Na₂Co₃P₂Cl₂ (C2/c, No. 15) by PBEsol -> density ρ 3.939 g/cm^3, average nearest-neighbor distance ⟨dNN⟩ 2.367 angstrom, lattice parameter along the a axis 5.251 angstrom, cell parameter along the b axis 24.92 angstrom, lattice parameter c 5.244 angstrom, cell angle beta (conventional cell) 119.1 deg
SnGeN₂ (R3m, No. 160) by LDA (remark: doubtful: it relaxed to a cell whose proportions differ from the given one's by over 8%) -> formation enthalpy -0.10 eV/atom
intermetallic TaNbAl₆ (C2/m, No. 12) by PET-MAD-S 1.6 (machine-learned potential) -> mean atomic volume 15.7 Å^3/atom
intermetallic CoAuCu (P3m1, No. 156) by PBE -> mean atomic volume 14.0 Å^3/atom
zircon-type ScPO4 (I41/amd), -0.75% uniaxial strain along [110] by PET-OMat-S (machine-learned potential) -> mean atomic volume 10.8 Å^3/atom; vs experiment: unstrained ScPO4 (I41/amd): volume = 10.43 Å³/atom (diffraction)
WMo₃S₃Se₅ (P3m1, No. 156), under biaxial strain of -1.2% in the (0001) plane by PBE+D3(BJ) -> calculated minimum direct band gap 1.245 eV
Cd₃ZnSe₂Te₂ (Cm, No. 8), -1% uniaxial strain parallel to [001] by r2SCAN -> calculated minimum direct band gap 0.991 eV
K6NbSbSe8 (R3) by PBE -> formation enthalpy -1.00 eV/atom
lanthanum zirconium tantalum oxide (LaZrTaO₆) (P312, No. 149) by PBE (remark: doubtful) -> mh* (harmonic average over directions) 2.041 m_0
Hf₄SeS₃Te₄, 2D sheet, biaxial strain ε∥ = +2% by PBE (remark: doubtful) -> electron work function 4.64 eV
tantalum germanide (TaGe) (I4̄m2, No. 119) by PBE+SOC -> electronic density of states near the Fermi level (within about 0.2 eV) 0.611 states/eV per atom
potassium vanadium niobium oxide (K₂VNbO₆) (P4/mmm, No. 123) by SevenNet-0 (machine-learned potential) -> lowest q = 0 optical phonon frequency ν_opt (minus sign if imaginary) -495.4 1/cm
AgSn2SbBr8 (P4mm) by r2SCAN (remark: doubtful) -> electronic density of states near the Fermi level (within about 0.4 eV) 0.158 states/eV per atom
HfSnS₂Se₂, 2D sheet by PBE -> lattice parameter along the a axis 3.719 angstrom, cell parameter along the b axis 6.606 angstrom, average nearest-neighbor distance ⟨dNN⟩ 2.587 angstrom, thickness d from the bottommost to the topmost atom 3.087 angstrom, shortest S nearest-neighbour distance 2.500 angstrom, longest S–X distance (X = first-shell neighbor) 2.824 angstrom
MnZnOS (P3m1), -2.25% uniaxial strain along [0001] by TASK -> magnetic moment 1.25 Bohr magnetons per atom
cesium sodium lead bromide (CsNaPb₂Br₆) (P4/mmm, No. 123), at p = 3 GPa by PBE -> mean atomic volume 38.1 Å^3/atom